LiCdSb (F-43m): theory against experiment

Lattice thermal conductivity at 300 K: calculated: r2SCAN+rVV10 4.4 W/(m K); GGA-PBEsol 4.011 W/(m K); Boltzmann equation in r2SCAN 4.04 W/(m K) | lab: 3.2 W/(m K) (thermal conductivity, polycrystal, 303 K, less the electrons' part, laser flash)